Calculated properties

Calculations on In2Ge2Te7 (Fd-3m) with HSE06 yield an atomic volume of 31 Å³ per atom.

With HSE06, we obtain for LaNiGa5 (P4/mmm) a formation energy per atom of -0.5 eV atom⁻¹.

With r²SCAN+rVV10, we obtain for SnPS3 (R-3) (-2% uniaxial strain along [11-20]) an energy relative to the unstrained structure of -0.274 meV/atom and a uniaxial stress σ (positive in tension) of 0.144 GPa.

With HSE06, we obtain for zircon-type LuVO4 (I41/amd) a formation energy per atom of -3.1 eV atom⁻¹.

With PBEsol, we obtain for In2MgGeN4 (I-42m) an effective mass of electrons of 0.11 m₀.

Calculations on AgCu3Au4Sc4 (I4mm) with PET-MAD-S 1.6 (machine-learned potential) yield an atomic volume of 17 Å³ per atom.

With r2SCAN, we obtain for GeS2 (germanium(IV) sulfide) (P3121) (-0.75% biaxial strain in the (0001) plane) a minimum optical phonon frequency ω_min at the Γ point (imaginary modes negative) of 61.50 cm-1.

With HSE06, we obtain for GaSbO4 (gallium antimonate) (F-43m) a minimum optical phonon frequency ω_min at the Γ point (imaginary modes negative) of -124.5 cm-1.

With r2SCAN, we obtain for FeNaS3 (R-3) an incompressibility of 44 GPa.

Calculations on CdNa2STe (P3m1) with PBEsol yield a formation energy per atom of -0.8 eV atom⁻¹.

Calculations on Sn2YZn (P4/mmm) with MACE-MPA-0 (machine-learned potential) yield an incompressibility of 60 GPa.

With BEEF-vdW, we obtain for Mg2CuGaSe4 (I-42m) a formation energy per atom of -0.9 eV atom⁻¹.

With DSH, we obtain for Sc2KRbS4 (P-6m2) a theoretical minimum direct energy gap of 4.619 eV.

Calculations on Ba4Sb3AsO14 (C2/m) with r2SCAN yield a formation energy per atom of -2.2 eV atom⁻¹.

With HSE06, we obtain for CaTiF6 (calcium hexafluorotitanate) (Fm-3m) (+2% uniaxial strain along [110]) a theoretical bandgap energy of 7.0 eV.

Calculations on hexagonal lithium peroxide (P63/mmc) (+1% biaxial strain in the (11-20) plane) with r2SCAN yield an atomic volume of 8 Å³ per atom. In experiments on unstrained LiO (P63/mmc), the volume is 8.47 Å³/atom (diffraction).

Calculations on MoTe2 (molybdenum ditelluride) (P63mc) with HSE06 yield a theoretical bandgap energy of 1.3 eV. Measurements on MoTe2 (2H hexagonal, P63/mmc) find a band gap of 0.83 eV.

Calculations on Sc2AgAsSe2 (I-4m2) with PBEsol yield an effective mass of electrons of 1.08 m₀.

Calculations on AuNb (Cmme) with SG4 yield a DOS near E_F (about ±0.2 eV) of 0.617 states/eV per atom and a Fermi velocity averaged over the Fermi surface of 5.250 10⁵ m/s.

With PET-OMAD-S (machine-learned potential), we obtain for AuZr7 (P4/mmm) (remark: doubtful: it relaxed to a cell whose proportions differ from the given one's by over 8%) a formation energy per atom of -0.1 eV atom⁻¹.

With PBEsol, we obtain for CsWBr6 (R-3m) (+4.5% biaxial strain in the (0001) plane, other dimensions held) a DOS near E_F (about ±0.2 eV) of 1.355 states/eV per atom, an energy relative to the unstrained structure of 7.509 meV/atom and an average in-plane normal stress (+ tensile, − compressive) of 0.584 GPa.

Calculations on Ag2ZnSiSe2S2 (C2) with rev-vdW-DF2 yield an atomic volume of 23 Å³ per atom.

With HSE06, we obtain for Sc2ZnGeN4 (I-4) (on the lattice of ZnSc2SnN4) a minimum optical phonon frequency ω_min at the Γ point (imaginary modes negative) of 163.0 cm-1.

Calculations on Zn2As3Br (C2/c) with r²SCAN+D3(BJ)-ATM yield a static k value of 13.